PBE+D3 gives tetragonal LaOF a volume per atom of 16.2 A^3/atom. Experiment gives it a volume of 16.32 Å³/atom (diffraction).
r2SCAN+D3(BJ) gives sulvanite-type Cu3TaSe4 (P-43m) (+2.4% uniaxial strain along [111], other dimensions held) a m_e* of 1.05 m₀.
PBEsol predicts that tetragonal LiNiO2 (P-4m2) has a net magnetic moment μ of 0.15 μ_B/atom.
r2SCAN gives trigonal Cd2ZnSeTe2 (P3m1) a lowest optical phonon frequency at Γ (imaginary shown as negative) of 29.89 cm-1.
PBE gives low quartz (SiO2) (remark: doubtful: it includes the strain energy of another functional's geometry) an E_form of -2.79 eV per atom. Measurements on it find a formation enthalpy of -910.94 kJ/mol (alpha quartz).
PET-OMat-S (machine-learned potential) predicts that hexagonal WRuSi (P-62m) has an elastic stiffness c44 of 103.1 GPa, an isotropic Poisson ratio (VRH) of 0.307, an aggregate compressional wave velocity V_P of 5.789 km s⁻¹, a transverse sound velocity v_t of the polycrystalline aggregate of 3.057 km s⁻¹ and a Debye temperature from elastic constants of 420.7 K.
PBE predicts that rhombohedral Zn5S2Se2Te (R3m) (+2.4% (10-10) biaxial strain) has a strain energy E_s of 8.306 meV atom⁻¹ and a mean in-plane normal stress in the tension-positive convention of 2.407 GPa.
revPBE predicts that L12 ScIr3 (Pm-3m) has a DOS near E_F (about ±0.2 eV) of 1.071 states/eV per atom, an average band velocity magnitude at E_F of 3.839 10⁵ m/s, a G_H of 110.9 GPa, a Young's modulus E in the Hill approximation of 287.4 GPa, an elastic stiffness c11 of 319.7 GPa and an elastic stiffness c12 of 192.4 GPa.
PBE predicts that trigonal Mg3CdZn2Se6 (P3m1) (shear strain of +1.12% between the [1-100] and [0001] directions) (remark: doubtful) has a mean electronic dielectric constant ε_∞ of 5.947 and a long-wavelength refractive index n_∞ averaged over polarisation directions of 2.439.
PBE predicts that rhombohedral Cd3Be2S5 (R3m) has a volume per atom of 21.2 A^3/atom.
MACE-MPA-0 (machine-learned potential) predicts that rhombohedral Mg2STe (R3m) has a volume per atom of 28.7 A^3/atom.
PBEsol gives trigonal CrMnSeTe (P3m1) (in the CrFeSeTe lattice) a DOS near E_F (about ±0.2 eV) of 0.807 states/eV per atom, an average band velocity magnitude at E_F of 2.770 10⁵ m/s, a spin polarization near the Fermi level of -11.34 % and a highest spin magnetic moment among all atomic sites of 3.153 μ_B.
PBE+D3(BJ) gives HgF2 (Fm-3m) a lowest optical phonon frequency at Γ (imaginary shown as negative) of 177.2 cm-1.
SevenNet-0+D3(BJ) (machine-learned potential) gives rhombohedral Rh2O3 (R-3c) (+1.6% (0001) biaxial strain) a volume per atom of 10.9 A^3/atom.
PBE+U gives trigonal Gd2Rh12Sb7 (P-3) a highest spin magnetic moment among all atomic sites of 6.910 μ_B.
PBE predicts that tetragonal HfZrCo6B (P4mm) (-3.6% (100) biaxial strain) has a volume per atom of 11.6 A^3/atom.
PBE predicts that monoclinic Ge3Si3N8 (Pm) (shear strain of +4.5% between the [100] and [010] directions) has a directionally averaged hole effective mass (harmonic mean) of 1.194 m₀, a strain energy E_s of 5.749 meV atom⁻¹ and a shearing stress (τ) of 3.486 GPa.
LDA gives orthorhombic BaPbZr2O6 (Pmm2) a volume per atom of 14.1 A^3/atom.
PBEsol predicts that galaxite (MnAl2O4) (-2.4% biaxial (001) strain at constant perpendicular cell length) has a net magnetic moment μ of 0.00 μ_B/atom.
PBE predicts that Co (Fm-3m) has an average band velocity magnitude at E_F of 3.695 10⁵ m/s, a spin polarization near the Fermi level of -74.44 %, a G_H of 101.1 GPa, an elastic stiffness c44 of 142.8 GPa, a highest spin magnetic moment among all atomic sites of 1.680 μ_B and a transverse sound velocity v_t of the polycrystalline aggregate of 3.355 km s⁻¹. Experimentally, Co (Fm-3m) has a C44 of 92 GPa (298 K). Experimentally, Co (P63/mmc) has a shear modulus of 76.3 GPa and a transverse speed of sound of 3.04 km/s (polycrystal). Experimentally, Co (cubic close-packed (fcc), nanocrystalline, Fm-3m) has an ordered moment of 1.8 μB (film, 21.6 nm, for Co, 300 K, SQUID magnetometry).
MACE-MPA-0 (machine-learned potential) gives tetragonal WCo3PtPd3 (P-4m2) an E_form of 0.01 eV per atom.
SevenNet-l3i5 (machine-learned potential) predicts that tetragonal CdCuO2 (P4/mmm) has a lowest optical phonon frequency at Γ (imaginary shown as negative) of -113.1 cm-1.
PBE+D3(BJ) predicts that 1T-SnSe2 (P-3m1) (-2.25% strain along [1-100], no Poisson relaxation) (remark: without LO-TO splitting) has a highest Γ-point phonon frequency of 246 cm-1.
PBEsol gives LaBi2O4Cl (P4/mmm) (+1.5% shear strain between [110] and [001]) a mean nearest-neighbour distance of 2.403 Å, a min. La–1NN distance of 2.473 Å and a d_max from La to its first coordination shell of 2.478 Å.
GW (G0W0@PBE) gives monoclinic InGaN2 (Cm) a theoretical lowest direct bandgap of 1.065 eV. Experimentally, In0.5Ga0.5N (alloy, wurtzite, P63mc) has a band gap of 1.75 eV (film, 295 K, optical absorption).
PBEsol gives Mg3CdZn4O8 (Pm) (-2% uniaxial strain along [001]) a d_max from Mg to its first coordination shell of 1.996 Å and an average transverse strain of 0.650 %.
SevenNet-0 (machine-learned potential) predicts that trigonal Hf2TiCN2 (P-3m1) has a lowest optical phonon frequency at Γ (imaginary shown as negative) of 100.8 cm-1.
PBEsol gives monoclinic LiMgBO3 (C2/c) an E_form of -2.51 eV per atom.
r2SCAN gives VZr2N3 (I4/mmm) (on the lattice of HfZr2N3) a DOS near E_F (about ±0.2 eV) of 0.293 states/eV per atom, a spin polarization near the Fermi level of 22.58 % and a highest spin magnetic moment among all atomic sites of 2.212 μ_B.
rSCAN gives monoclinic Mg2InAl3O8 (Cm) (-2.4% (100) biaxial strain) a theoretical band-gap energy of 3.92 eV.
CHGNet 0.3.0 (machine-learned potential) gives C11b Cr2Al (I4/mmm) a volume per atom of 12.6 A^3/atom.
MACE-MPA-0 (machine-learned potential) gives FeNbO4 (F222) a volume per atom of 13.0 A^3/atom. As measured, FeNbO4 (P2/c) has a volume of 10.82 Å³/atom (diffraction).